Q: What does DFT-PBEsol give for FePd [R-3m]?
A: The density of states N(E) averaged over approximately EF ± 0.2 eV is 0.936 states/eV per atom, the ⟨vF⟩ is 3.626 10⁵ m/s, the spin polarization around the Fermi energy is -69.42 % and the largest local magnetic moment (spin contribution) is 2.998 Bohr magnetons.
Measurements on FePd (CuAuI type, P4/mmm) find an ordered moment of 2.85 μB (for Fe).

Task: estimate the BLYP result for VB2 [P6/mmm] (in the unit cell of TiB2).
Answer: density of states N(E) averaged over approximately EF ± 0.2 eV 0.613 states/eV per atom and ⟨vF⟩ 3.722 10⁵ m/s

Task: estimate the DFT-PBEsol result for CuO [P42/mmc].
Answer: density of states N(E) averaged over approximately EF ± 0.2 eV 0.542 states/eV per atom and ⟨vF⟩ 3.087 10⁵ m/s

Task: estimate the DFT-PBE result for InAlPSb [Pmm2] (at 1.5 GPa).
Answer: density of states N(E) averaged over approximately EF ± 0.2 eV 0.362 states/eV per atom and ⟨vF⟩ 9.474 10⁵ m/s

Task: estimate the DFT-PBE result for InAlTe3 [P63/mmc] (remark: doubtful).
Answer: density of states N(E) averaged over approximately EF ± 0.2 eV 0.134 states/eV per atom

Q: What does DFT-PBE give for Hf3Ti2CN4 [R3m]?
A: The density of states N(E) averaged over approximately EF ± 0.2 eV is 0.338 states/eV per atom.

Task: estimate the PBE+D3(BJ) result for WVS3Te [P3m1] (in the unit cell of WMoS3Te).
Answer: density of states N(E) averaged over approximately EF ± 0.2 eV 0.429 states/eV per atom, spin polarization around the Fermi energy -44.65 % and largest local magnetic moment (spin contribution) 0.683 Bohr magnetons

Task: estimate the DFT-PBEsol result for PbGe7 [Pmm2].
Answer: density of states N(E) averaged over approximately EF ± 0.2 eV 0.079 states/eV per atom

Q: What does DFT-PBE give for Sr2NbTiO6 [P4/mmm]?
A: The density of states N(E) averaged over approximately EF ± 0.2 eV is 0.204 states/eV per atom.

Task: estimate the DFT-PBE result for LiZnB2 [P-6m2].
Answer: density of states N(E) averaged over approximately EF ± 0.2 eV 0.154 states/eV per atom and ⟨vF⟩ 10.40 10⁵ m/s

Q: What does MS2 give for NiSi [Pmmn]?
A: The density of states N(E) averaged over approximately EF ± 0.2 eV is 0.261 states/eV per atom and the ⟨vF⟩ is 5.966 10⁵ m/s.

Task: estimate the MS2 result for LaB6 [Pm-3m] (ε_biax = +3% in the (001) plane).
Answer: density of states N(E) averaged over approximately EF ± 0.2 eV 0.133 states/eV per atom

Q: What does revPBE give for Fe3CoB4 [Imm2] (+1% strain along [100], no Poisson relaxation)?
A: The density of states N(E) averaged over approximately EF ± 0.2 eV is 0.512 states/eV per atom, the spin polarization around the Fermi energy is -58.34 % and the largest local magnetic moment (spin contribution) is 1.748 Bohr magnetons.

Q: What does DFT-PBE give for HfCo2Si2 [I4/mmm]?
A: The density of states N(E) averaged over approximately EF ± 0.2 eV is 0.526 states/eV per atom, the orientationally averaged unscreened plasma frequency is 4.378 eV, the ωp (basal plane) is 3.654 eV, the intraband plasma frequency ωp (E ∥ c) is 5.550 eV, the ⟨ρλ⟩ (orientational average) is 12.38 10⁻¹⁶ Ω m² and the product of resistivity and electron mean free path in the ab plane is 16.36 10⁻¹⁶ Ω m².

Task: estimate the vdW-DF2 result for AuCuSb [P4/nmm].
Answer: density of states N(E) averaged over approximately EF ± 0.2 eV 0.329 states/eV per atom

Q: What does SCAN give for AuBiTe2 [P3m1]?
A: The density of states N(E) averaged over approximately EF ± 0.2 eV is 0.278 states/eV per atom and the ⟨vF⟩ is 4.776 10⁵ m/s.

Task: estimate the BLYP result for Cu2BiSb [P-6m2].
Answer: density of states N(E) averaged over approximately EF ± 0.2 eV 0.465 states/eV per atom and ⟨vF⟩ 7.305 10⁵ m/s

Q: What does DFT-PBEsol give for ordered Hf0.5Ti0.5N [Pmmn] (ε_biax = +1.5% in the (001) plane)?
A: The density of states N(E) averaged over approximately EF ± 0.2 eV is 0.380 states/eV per atom.

Q: What does PBE+D3(BJ) give for HfVS4 [P-6m2] (under biaxial strain of +1.6% in the (0001) plane, other dimensions fixed)?
A: The density of states N(E) averaged over approximately EF ± 0.2 eV is 0.329 states/eV per atom, the spin polarization around the Fermi energy is -48.57 %, the largest local magnetic moment (spin contribution) is 0.850 Bohr magnetons and the mean biaxial stress (tension positive) is 3.214 GPa.

Task: estimate the DFT-PBEsol result for YPdAl [P-62m] (in the unit cell of YNiAl).
Answer: density of states N(E) averaged over approximately EF ± 0.2 eV 0.649 states/eV per atom

Task: estimate the DFT-PBE result for a sheet of WV2S6 (on the lattice of WMo2S6).
Answer: density of states N(E) averaged over approximately EF ± 0.2 eV 0.493 states/eV per atom, spin polarization around the Fermi energy 17.25 % and largest local magnetic moment (spin contribution) 0.220 Bohr magnetons

Task: estimate the DFT (r2SCAN) result for B2NAs [P3m1] (in the unit cell of B2NP) (remark: doubtful).
Answer: density of states N(E) averaged over approximately EF ± 0.2 eV 0.038 states/eV per atom

Task: estimate the LAK result for Nb2CN [P4/nmm].
Answer: density of states N(E) averaged over approximately EF ± 0.2 eV 0.400 states/eV per atom

Task: estimate the DFT (LDA) result for Mn2Ir4HgGe [R-3m] (ε_biax = -3% in the (0001) plane).
Answer: density of states N(E) averaged over approximately EF ± 0.2 eV 0.673 states/eV per atom, spin polarization around the Fermi energy 59.66 % and largest local magnetic moment (spin contribution) 3.224 Bohr magnetons

Task: estimate the MS2 result for Co2NiSn6 [P-3m1].
Answer: density of states N(E) averaged over approximately EF ± 0.2 eV 0.354 states/eV per atom

Task: estimate the PBEsol+SOC result for Zr2PtAg [P4/mmm].
Answer: density of states N(E) averaged over approximately EF ± 0.2 eV 0.999 states/eV per atom and ⟨vF⟩ 3.669 10⁵ m/s

Q: What does DFT-PBEsol give for ScAuGa [P63mc] (ε_biax = -0.8% in the (0001) plane)?
A: The density of states N(E) averaged over approximately EF ± 0.2 eV is 0.675 states/eV per atom.

Task: estimate the DFT (r2SCAN) result for TaVSe5 [I4mm] (8 GPa).
Answer: density of states N(E) averaged over approximately EF ± 0.2 eV 0.528 states/eV per atom

Task: estimate the DFT-PBE result for AgInCuSn [Pm] (4.5 GPa).
Answer: density of states N(E) averaged over approximately EF ± 0.2 eV 0.331 states/eV per atom

Task: estimate the DFT-PBE result for rhombohedral Sb [R-3m] (-2.25% uniaxial strain along [1-100], other dimensions held) (remark: doubtful).
Answer: density of states N(E) averaged over approximately EF ± 0.2 eV 0.093 states/eV per atom

Q: What does DFT-PBE give for double perovskite Ba2FeMoO6 [Fm-3m] (6 GPa)?
A: The density of states N(E) averaged over approximately EF ± 0.2 eV is 0.198 states/eV per atom, the spin polarization around the Fermi energy is -100 % and the largest local magnetic moment (spin contribution) is 3.705 Bohr magnetons.
When Ba2FeMoO6 (Fm-3m) at ambient pressure is measured, the ordered moment is 4.1 μB (for Fe, 10 K, neutron powder diffraction).

Q: What does DFT-PBEsol give for TiTaCo6 [P4/mmm] (applied [110]–[001] shear of +2.25%)?
A: The density of states N(E) averaged over approximately EF ± 0.2 eV is 1.074 states/eV per atom.